First-principles data

r2SCAN predicts that Y5Co2Au (I4/mcm, no. 140) has a shear modulus of 11 GPa and a Young's modulus of 31 GPa.
r2SCAN predicts that SrBi2Te4 (R-3m, no. 166) has a shear modulus of 14 GPa and a Young's modulus of 35 GPa.
r2SCAN gives KIr2O6 (P-31m, no. 162) a shear modulus of 24 GPa and a Young's modulus of 64 GPa.
r2SCAN gives ScZr6N8 (Fm-3m, no. 225) a shear modulus of 169 GPa and a Young's modulus of 411 GPa.
r²SCAN+rVV10 gives Nd2ZnSb4 (P-4m2, no. 115) a shear modulus of 32 GPa and a Young's modulus of 83 GPa.
r²SCAN+rVV10 gives alpha-CuGaO2 a shear modulus of 66 GPa and a Young's modulus of 178 GPa.
r2SCAN gives Pd6PtZn2 (P42/mnm, no. 136) a shear modulus of 51 GPa and a Young's modulus of 139 GPa.
r²SCAN+rVV10 gives Ba2Ga3Ge (Fmmm) a shear modulus of 39 GPa and a Young's modulus of 92 GPa.
r²SCAN+rVV10 predicts that Y2PdGe (Fm-3m, no. 225) has a shear modulus of 30 GPa and a Young's modulus of 81 GPa.
r2SCAN predicts that BaSnP (P4/nmm, no. 129) has a shear modulus of 14 GPa and a Young's modulus of 38 GPa.
r2SCAN gives Mn5Ni (Amm2) a shear modulus of 58 GPa and a Young's modulus of 144 GPa.
r²SCAN+rVV10 predicts that K2As (R-3m, no. 166) has a shear modulus of 10 GPa and a Young's modulus of 27 GPa.
r2SCAN predicts that Pt6Si5 (P21/m) has a shear modulus of 78 GPa and a Young's modulus of 206 GPa.
r2SCAN gives Na2Sb4O11 (R-3c, no. 167) a shear modulus of 75 GPa and a Young's modulus of 195 GPa.
r2SCAN gives Pt6CuSn (Fm-3m) a shear modulus of 67 GPa and a Young's modulus of 183 GPa.
r²SCAN+D4 gives Ac4N3 (R-3m, no. 166) a shear modulus of 21 GPa and a Young's modulus of 58 GPa.
r2SCAN gives Ca2PtTiO6 (P21/c, no. 14) a shear modulus of 93 GPa and a Young's modulus of 239 GPa.
r²SCAN+rVV10 predicts that La4CoCu3 (Pmm2) has a shear modulus of 13 GPa and a Young's modulus of 36 GPa.
r2SCAN gives AuGa (Pnma, no. 62) a shear modulus of 28 GPa and a Young's modulus of 76 GPa.
PBEsol predicts that MgAuZn2 (I4/mmm, no. 139) has a shear modulus of 40 GPa and a Young's modulus of 105 GPa.
r²SCAN+rVV10 gives Ba2AgO2Cl2 (I4/mmm, no. 139) a shear modulus of 32 GPa and a Young's modulus of 82 GPa.
r2SCAN predicts that Mg3Rh2Al (Fd-3m, no. 227) has a shear modulus of 55 GPa and a Young's modulus of 140 GPa.
PBEsol gives tetragonal Ta (P42/mnm, no. 136) a shear modulus of 62 GPa and a Young's modulus of 170 GPa. In the lab, Ta (P42/mnm) shows a Young's modulus of 188 GPa (film, nanoindentation). In the lab, Ta (bcc, Im-3m) shows a shear modulus of 69.2 GPa.
r2SCAN predicts that Sr2Au3Cd5 (Ibam, no. 72) has a shear modulus of 7 GPa and a Young's modulus of 21 GPa.